DFT results

SnMg2F6 (space group P-62m), +0.5% uniaxial strain along [0001] / GGA-PBEsol / lattice parameter a 5.095 angstrom / lattice constant c 5.434 angstrom / density 3.824 g cm⁻³ / avg. NN distance rNN 2.054 angstrom / distance from tin to the closest atom in its first coordination shell 2.443 angstrom / longest center-to-vertex distance in the Sn coordination polyhedron 2.443 angstrom
Sc8Fe3RuPd4 (space group I4/mmm), at 9 GPa / r²SCAN / lattice parameter a 6.300 angstrom / lattice constant c 12.53 angstrom / density 7.038 g cm⁻³ / avg. NN distance rNN 2.684 angstrom / distance from scandium to the closest atom in its first coordination shell 2.648 angstrom / longest center-to-vertex distance in the Sc coordination polyhedron 3.334 angstrom
ilmenite NiTiO3 (space group R-3), R-3 order with 25% unlike pairs / r²SCAN / lattice parameter a 5.030 angstrom / lattice constant c 13.73 angstrom / density 5.119 g cm⁻³ / avg. NN distance rNN 1.906 angstrom [measured: NiTiO3 (hexagonal, R-3): density 5 g/cm³ (298 K); NiTiO3 (R-3): a = 5.032, c = 13.792 Å (diffraction)]
ordered InP0.4Sb0.6 (space group Immm) / r²SCAN / lattice parameter a 4.000 angstrom / lattice parameter b 5.840 angstrom / lattice constant c 21.61 angstrom / density 6.588 g cm⁻³ / avg. NN distance rNN 2.830 angstrom / distance from phosphorus to the closest atom in its first coordination shell 2.668 angstrom